Simulation summary

rock-salt columbium carbide in Fm3̄m was studied in revPBE, where its density of states at the Fermi level equals 0.382 states/eV per atom and its average electron speed at the Fermi level equals 7.906 10⁵ m/s.

B2 NiMn in Pm-3m (-1% biaxial strain in the (001) plane) was studied in DFT (LDA), where its DOS near EF (about ±0.2 eV) equals 0.712 states/eV per atom, its average electron speed at the Fermi level equals 3.752 10⁵ m/s, its DOS spin polarization near EF equals -61.61 %, its maximum local spin moment equals 3.572 Bohr magnetons and its direction-averaged in-plane stress σip (positive for tension) equals -0.606 GPa.

An ultrathin sheet of GeSSe (ε_biax = +1.5% in plane) was studied in DFT (LDA) (remark: doubtful), where its ionization potential (IP) equals 6.22 eV.

the cesium rhenium oxide CsRe₂O₆ in Fd3̄m was studied in DFT-PBEsol, where its calculated bandgap energy equals 0.00 eV.

Within DFT-PBE, C₃Si₅ in R3m is found to have a formation enthalpy of 0.21 eV atom⁻¹.

tetragonal diplatinum silicide (+1% (001) biaxial strain) was studied in DFT-PBE, where its mean atomic volume equals 16.0 Å3/atom. Experimentally, unstrained Pt2Si (I4/mmm) has a volume of 15.49 Å³/atom (diffraction).

Hf₂CN in C2 (+1.5% (001) biaxial strain) was studied in PET-OMAD-S (machine-learned potential), where its mean atomic volume equals 12.0 Å3/atom.

Within DFT-r2SCAN, intermetallic Co₂GaAl in P4/mmm ([110] axis strained by +3%, remaining dimensions unchanged) is found to have a calculated bandgap energy of 0.00 eV.